First-principles data

formula, space group, system, theory, remark, result, measured
SrHgPBr, Pmm2, "+2% uniaxial strain along [001], other dimensions held", PBE, -, mean NN distance 2.809 Å; smallest first-neighbour distance of strontium 3.074 Å; maximum first-shell bond length around strontium 3.267 Å, -
CsLuMn2O6, P-6m2, pressure: 1.5 GPa, PBE, -, net spin moment 0.59 Bohr magnetons per atom, -
ordered GaP0.25Sb0.75, Pmm2, -, PBEsol, -, mass density 5.349 g/cc; mean NN distance 2.505 Å; cell parameter a 4.201 Å; lattice constant b 8.416 Å; lattice constant c 5.928 Å; mean bond length between the Ga site and its 4 nearest neighbours 2.576 Å, -
PdNi3Ge2Si2, Pm, -, PBE, -, mass density 7.315 g/cc; mean NN distance 2.349 Å; cell parameter a 5.392 Å; lattice constant b 3.451 Å; lattice constant c 5.905 Å; angle β between the conventional lattice vectors a and c 90.53 degrees, -
TiCoAgAl, P4mm, -, EAM (force field), doubtful: it relaxed to a cell whose proportions differ from the given one's by over 8%, arithmetic mean of the Voigt and Reuss shear moduli 37.24 GPa; isotropic Young's modulus in the Voigt–Reuss–Hill (VRH) scheme 100.2 GPa; C11 181.8 GPa; C12 62.21 GPa; C13 92.29 GPa; C33 122.7 GPa, -
ordered Hf0.8Zr0.2N, I4/m, -, PBEsol, -, formation energy from the elements -1.98 eV atom⁻¹, -
LuNbO4, P-4m2, -, revTPSS, -, volume per atom 10.9 Å3/atom, -
SrZrPd2Bi2, R3m, -, PBE0, -, calculated energy band gap 0.85 eV, -
K2PbSnCl6, P4/mmm, -, HSE06, -, calculated Eg^dir 1.945 eV, -
Hf2ZrS6, P-3m1, "-2.25% biaxial strain in the (0001) plane, other dimensions held", PBE+D3(BJ), -, mean NN distance 2.525 Å; smallest first-neighbour distance of hafnium 2.520 Å; maximum first-shell bond length around hafnium 2.520 Å, -
Y3TiO6, P-62m, ε_biax = +2.25% in the (0001) plane, PBEsol, -, average DOS within approximately ±0.2 eV of the Fermi level 0.443 states/eV per atom; near-EF spin polarization 69.48 %; highest spin moment of any atom 0.491 μ_B; strain energy 7.047 meV/atom; mean in-plane stress σ∥ (positive = tensile) 3.067 GPa, -
polar orthorhombic HfO2, Pca2_1, -, PBE, -, volume per atom 11.1 Å3/atom, HfO2 (P21/c): volume 11.53 Å³/atom (diffraction)
HfSiO4, P2, uniaxial strain ε = -2.25% along [010], r2SCAN, -, maximum first-shell bond length around silicon 1.628 Å; average strain perpendicular to the loading direction 0.975 %, -
ordered Hf0.5Ti0.5Cr2, P-3m1, -, PBE, -, net spin moment 0.00 Bohr magnetons per atom, -
ordered W0.75Mo0.25O3, P4, ε_biax = -1% in the (001) plane, HSE06@PBE, -, calculated Eg^dir 2.455 eV, -
Sr3ZrTi2O9, P-3m1, +0.75% shear strain between [11-20] and [0001], PBEsol, -, mean NN distance 2.115 Å; smallest first-neighbour distance of zirconium 2.048 Å; maximum first-shell bond length around zirconium 2.058 Å, -
MgSi2, R-3m, "uniaxially strained by +1.6% along [0001], zero transverse strain", PBE, -, average DOS within approximately ±0.2 eV of the Fermi level 0.270 states/eV per atom; average Fermi velocity 7.912 10⁵ m/s, -
Ta2O5, C2/m, +0.8% uniaxial strain along [010], PBEsol, -, strain energy 0.390 meV/atom; applied uniaxial stress (σ > 0 for tension) 0.498 GPa, -
ordered W0.25Mo0.75Se2, P-6m2, ε_biax = +1.5% in the (0001) plane, rev-vdW-DF2, -, volume per atom 21.0 Å3/atom, -
TiSiO4, P2, ε_biax = +2.4% in the (001) plane, PBE, -, strain energy 4.257 meV/atom; mean in-plane stress σ∥ (positive = tensile) 2.256 GPa, -
Rb4TiSe4, P-43m, on the lattice of Cs4TiSe4, PBEsol, without LO-TO splitting, highest phonon wavenumber at q = 0 (without LO–TO splitting) 321 1/cm, -
L10 AgAu, P4/mmm, +1% uniaxial strain along [100], PBE, -, average DOS within approximately ±0.2 eV of the Fermi level 0.285 states/eV per atom; average Fermi velocity 12.28 10⁵ m/s; strain energy 0.242 meV/atom; applied uniaxial stress (σ > 0 for tension) 0.414 GPa, -
CrFeCo4Ge2, R-3m, ε_biax = +2% in the (0001) plane, PBEsol, doubtful, strain energy 11.94 meV/atom, -
rock-salt BaSe, Fm-3m, ε_biax = +2.4% in the (001) plane, PBE, -, lowest zone-center optical phonon frequency (negative if imaginary) 80.39 1/cm, -
BaSr2Ti2SnO9, P3m1, ε_biax = +1% in the (11-20) plane, rigid-ion Morse (force field), -, strain energy 2.586 meV/atom; mean in-plane stress σ∥ (positive = tensile) 3.200 GPa, -
Ni2NCl, P3m1, -, AM05, -, volume per atom 12.7 Å3/atom, -
MoSSe, P-6m2, -, HSE06, -, calculated energy band gap 1.13 eV, "MoSSe (P3m1): optical gap 1.68 eV (film, 1 layer, photoluminescence)"
Pb3ZrTi2O9, Pmm2, -, PBEsol, -, formation energy from the elements -2.46 eV atom⁻¹, -
ZrSn4S10, P-3m1, -, PBE+D3(BJ), -, volume per atom 22.4 Å3/atom, -
ZnCdTa2O7, Imma, -, PBE, -, harmonic average of the effective mass of holes over crystal directions 1.351 m₀, -
Ni4HCl, P2/m, -, revPBE, -, average DOS within approximately ±0.2 eV of the Fermi level 1.170 states/eV per atom; near-EF spin polarization -75.31 %; highest spin moment of any atom 0.574 μ_B, -
AlGaPAs, Pmm2, -, vdW-DF2, -, lowest zone-center optical phonon frequency (negative if imaginary) 102.0 1/cm, -